First-principles data

- ordered MoS0.5Se1.5, nanosheet: HSE06@PBE (remark: doubtful) electron affinity 3.3 eV
- GeSi7 (P-4m2), -2% biaxial strain in the (001) plane: Tersoff (force field) lowest optical phonon at the zone centre (negative if imaginary) 135.7 cm⁻¹
- SrBaZr2O6 (P4/mmm): r²SCAN volume 15 Å³ per atom
- paraelectric LiNbO3 (R-3c): GGA-PBE hole mass (harmonic mean over directions) 1.830 m_e
- Cd4P6ICl (C2): PET-OMat-S (machine-learned potential) formation energy -0.3 eV per atom
- TiCrCN (P4/mmm): GGA-PBE (remark: not the ground state) longitudinal speed of sound in a polycrystal 9.243 km/s, transverse speed of sound in a polycrystal 5.589 km/s, elastic Debye temperature 870.2 K
- In2Al2AsSb3 (Pmm2), +1.6% biaxial strain in the (100) plane, other dimensions held: HSE calculated smallest direct gap 0.708 eV
- macedonite (PbTiO3), (100) plane strained biaxially by +2.4%: PET-MAD-S 1.6 (machine-learned potential) volume 13 Å³ per atom [measured: unstrained PbTiO3 (P4mm): volume 12.68 Å³/atom (298 K, diffraction)]
- ε-In2S3, (11-20) plane strained biaxially by +1.5%: GGA-PBEsol lattice constant a 6.615 Å, lattice constant c 17.84 Å, density 4.874 g/cm³, mean distance to the nearest neighbour 2.557 Å, shortest distance from S to its first shell of neighbours 2.550 Å, longest distance from S to its first shell of neighbours 2.723 Å [measured: unstrained In2S3 (I41/amd): density 4.63 g/cm³; unstrained In2S3 (R-3c): a = 6.561, c = 17.57 Å (diffraction)]
- SrTiN2 (P4/nmm), P = 15 GPa: GGA-PBEsol (remark: without LO-TO splitting) highest zone-center phonon frequency 878 cm⁻¹
- Ba2CuWO6 (Fm-3m), +3.6% shear strain between [110] and [001]: GGA-PBEsol spin polarisation near the Fermi level -86.08 %, shear stress 2.913 GPa
- ordered Mo0.5W0.5O3 (P4mm): LAK calculated band gap 0.6 eV
- FeSe (P63mc): rev-vdW-DF2 density 6.928 g/cm³, mean distance to the nearest neighbour 2.291 Å, lattice constant a 3.141 Å, lattice constant c 7.563 Å, shortest distance from Fe to another atom 2.291 Å [measured: FeSe (P4/nmm): density 6.7 g/cm³ (300 K)]
- MnP-type FeP (Pnma): GGA-PBEsol formation energy -0.8 eV per atom [measured: formation enthalpy -30 kcal/mol, or -0.65 eV/atom (298 K)]
- IrSn4 (Ccce), (001) plane strained biaxially by +0.75%: GGA-PBEsol (remark: doubtful) energy relative to the unstrained cell 0.859 meV/atom
- GaAlNSb (P3m1): PET-MAD-S 1.6 (machine-learned potential) (remark: doubtful: the cell is unstable against strain in DFT) bulk modulus 66 GPa